CuAgTa in P4/nmm, tetragonal, -0.5% uniaxial strain along [100] | optB88-vdW | average volume per atom 16.1 A^3/atom
HfSc₈P₆ in R-3, rhombohedral, at 1.5 GPa | DFT-r2SCAN | average volume per atom 20.1 A^3/atom
Ag₂ZnSnS₄ (silver zinc tin sulfide) in P-42c, tetragonal | MACE-MPA-0 (machine-learned potential) | average volume per atom 23.6 A^3/atom
CoNi2In4 in R-3m | DFT-PBEsol | average volume per atom 18.0 A^3/atom
Zn₄IrCr in C2/m, monoclinic | PET-OMat-S (machine-learned potential) (remark: not the ground state) | average volume per atom 14.1 A^3/atom
GaCd₂LiSe₄ in I-42m, tetragonal | DFT-PBEsol | average volume per atom 25.6 A^3/atom
ZnAgCaSi₂ in I-4m2, tetragonal | DFT-r2SCAN | average volume per atom 18.4 A^3/atom
GaZnHf₄N₂ in P-6m2, hexagonal | optB88-vdW | average volume per atom 15.5 A^3/atom
TiCrSiC₃ in P3m1, trigonal | MS-PBEl | average volume per atom 11.7 A^3/atom
Ni₂Co₃RuTa₂ in Cmmm, orthorhombic | MACE-MPA-0 (machine-learned potential) | average volume per atom 12.8 A^3/atom
NiLaAs in P6₃/mmc, hexagonal | DFT-PBEsol | average volume per atom 19.9 A^3/atom
NiIr₈ in I4/mmm, tetragonal, -0.75% uniaxial strain along [100] | DFT-PBEsol | average volume per atom 13.7 A^3/atom
GaCuSi₂O₆ in R3, rhombohedral, at 10 GPa | PET-OMat-S (machine-learned potential) | average volume per atom 8.8 A^3/atom
NbTaY₂O₈ in P2, monoclinic | SevenNet-0 (machine-learned potential) | average volume per atom 12.7 A^3/atom
Ni₃Pt₅ in Cmmm, orthorhombic | DFT-PBEsol | average volume per atom 13.4 A^3/atom
SrBi2O6 in P-31m, at 2.5 GPa | DFT-HSE06 | average volume per atom 15.5 A^3/atom [lab value: SrBi2O6 (P-31m) at ambient pressure: volume = 15.77 Å³/atom (diffraction)]